Computed values

Crystal & Space group & Case & Functional & Remark & Valence band maximum below the vacuum level [eV] & experiment \\
\hline
Ag2Cl6Re & R-3 & nanosheet, number of layers: 2 & HSE06@PBE & - & 7.20 & - \\
ordered Hf0.4Zr0.6S2 & - & nanosheet & PBE0 & - & 7.44 & - \\
ordered MgS0.5Se0.5 (11-20) surface & P3m1 & 12.5 Å thick & r²SCAN+D3(BJ) & - & 6.65 & - \\
C2Si (11-20) surface & P3m1 & 4.4 Å thick & r2SCAN & - & 4.96 & - \\
monoclinic zinc tungstate (0 0 1) surface & - & 9.9 Å thick & LDA & - & 7.88 & - \\
AlGaO3 & - & (0001)-cut slab, thickness: approx. 9 Å & HSE06@PBE & - & 7.88 & - \\
NaZnSb & P4/nmm & (100) surface, 8.8 Å film & PBEsol & - & 3.39 & - \\
Mo2S6W & Cm & nanosheet, number of layers: 2 & optB88-vdW & doubtful & 5.54 & - \\
indium(I) iodide (0 0 1) surface & Cmcm & 7.0 Å thick & HSE06@PBE & - & 5.69 & - \\
LaI3 & R-3 & sheet, 2 layers & PBE+D4 & - & 6.76 & - \\
rock-salt PbSe & Fm-3m & (110) surface, 4.3 Å film & revPBE & - & 4.49 & - \\
As3Cd4Rb (11-20) surface & R-3m & 4.5 Å thick & PBE & - & 3.87 & - \\
Sb2Se3 & Pnma & sheet, 3 layers & PBE+D3 & - & 4.97 & Sb2Se3 (orthorhombic, Pbnm setting, Pnma): ionisation energy 5.13 eV ((100) face, XPS valence band edge and secondary electron cut-off) \\
Ag2BaS4Sn (0 1 0) surface & I222 & 7.1 Å thick & LDA & - & 5.95 & - \\
Y2Sc3N5 & I4/mmm & (110) surface, 9.3 Å film & r2SCAN & - & 3.32 & - \\
Al2InP3 & - & (010)-cut slab, ~12 Å thick ({110} of the parent cubic lattice), outermost P replaced by N & PBE & - & 4.80 & - \\
CaCdF4 (1 0 0) surface & Pmmn & 7.8 Å thick & PBEsol+D3 & - & 6.88 & - \\
GeSeSn2Te2 (11-20) surface & P3m1 & 8.5 Å thick & SCAN & - & 4.68 & - \\
Cu3InO2 (1 0 0) surface & P2 & 4.5 Å thick & PBEsol & - & 4.96 & - \\
Ga2AlP3 & P3m1 & (11-20) surface, 5.8 Å film & PBE & - & 5.53 & - \\
Ag2GaInSe4 (1 0 0) surface & I-4 & 12.0 Å thick & HSE06@PBE & - & 6.32 & - \\
LiAlO2 & P41212 & (001) surface, 9.4 Å film & revTPSS & - & 6.32 & - \\
O5TiW (1 0 0) surface & Pmn2_1 & 5.7 Å thick & LDA & - & 7.27 & - \\
lithium nitride hydride (0 0 1) surface & I4_1/a & 7.4 Å thick & LDA & - & 2.64 & - \\